Calculated properties

compound & space group & system & experiment & method & remark & computed E_gap [eV] \\
\hline
AuRbCsBr & F4̄3m, cubic & - & - & DFT-PBEsol & - & 3.01 \\
WScMg₂S₃O₃ & P1, triclinic & - & - & vdW-DF-cx & doubtful: a missing or small moment may come from starting with too little spin, or none & 0.00 \\
AlCuS₂ & P3m1, trigonal & - & AlCuS2 (I-42d): band gap 3.46 eV & DFT-PBEsol & - & 0.98 \\
Al₃P₂Sb & I4̄m2, tetragonal & +2% (001) biaxial strain, out-of-plane dimension fixed & - & DFT-HSE06 & - & 1.77 \\
Ti4N3 & Cmmm & -2.25% uniaxial strain along [010], other dimensions held & - & DFT-r2SCAN & - & 0.00 \\
Ag₃YMg₂ & P4/mmm, tetragonal & - & - & DFT-r2SCAN & - & 0.00 \\
W₂OF₈ & C2/m, monoclinic & - & - & TM & doubtful: the gap is so narrow that the bands may be crossed or inverted & 0.04 \\
zircon-type HfSiO₄ & - & - & HfSiO4 (amorphous): band gap 6.0 eV & HLE17 & - & 5.62 \\
PbMgCd2TeSSe2 & P1 & - & - & evGW0@PBEsol & - & 2.37 \\
AlIrMoW & F4̄3m, cubic & - & - & PBEsol+DMFT & - & 0.00 \\
MgAs2O6 & C2/m & - & - & N12 & - & 2.68 \\
zinc-blende GaN & F-43m & at 4 GPa & GaN (zincblende, F-43m) at ambient pressure: band gap 3.3 eV (direct) & HSEsol & - & 3.29 \\
corundum-type V₂O₃ & R3̄c, rhombohedral & - & V2O3 (monoclinic, antiferromagnetic insulator, C2/c): band gap 0.75 eV (single crystal, optical conductivity) & HSE03 & doubtful & 0.81 \\
PtWS₂Se₂ & C2/m, monoclinic & - & - & HSEsol & - & 0.00 \\
BeO & Pm3̄n, cubic & at a pressure of 5 GPa & BeO (P63mc) at ambient pressure: band gap 10.59 eV (ground-state structure, not zinc-blende) & PBE0 & - & 7.92 \\
RhGeO4 & Cmmm & +2% uniaxial strain along [010] & - & TPSS & - & 0.00 \\
GeSi6C & P3m1 & +1.5% biaxial strain in the (0001) plane, other dimensions held & - & DFT-HSE06 & - & 0.00 \\
TiPtCu & P4/nmm & - & - & DFT-HSE06 & - & 0.00 \\
Cd6Se3TeS2 & P31m & - & - & DFT-r2SCAN & - & 1.27 \\
ScZrGe2As2 & P4mm & - & - & OFR2 & - & 0.00 \\
AlIrRhTa & Pmmm, orthorhombic & - & - & HSEsol & - & 0.00 \\
NaH₂SI & Pmma, orthorhombic & - & - & DSH & - & 6.45 \\
Sc₄AsS₄ & I4/m, tetragonal & - & - & TM & - & 0.00 \\
Mo₂W₂Se₅Te₃ & P3m1, trigonal & - & - & N12-SX & - & 0.80 \\
Ta2AuAl & Cmm2 & - & - & TM & - & 0.00 \\
Ge2SeS & Pmc21 & - & Ge2SeS (alloy, Pnma): band gap 1.28 eV (optical absorption) & r2SCANh & - & 1.66 \\
InYSe₂ & R3̄m, rhombohedral & - & - & DFT-r2SCAN & - & 1.03 \\
Mo₂WTaAs₄ & Pmm2, orthorhombic & - & - & DFT-r2SCAN & - & 0.00 \\
BeCsBrCl₂ & Cc, monoclinic & +1.2% [100] uniaxial strain & - & DFT-HSE06 & - & 6.38 \\
TlCsSiCl₅Br & Imm2, orthorhombic & in the CsTlGeCl₅Br lattice & - & DFT-HSE06 & - & 4.24 \\
InGeO₃ & P3̄1m, trigonal & - & - & HSE06+D3(BJ) & - & 2.84 \\
InAgTiZr & P4mm, tetragonal & in the ZrTiCuIn lattice & - & DFT (LDA) & - & 0.00 \\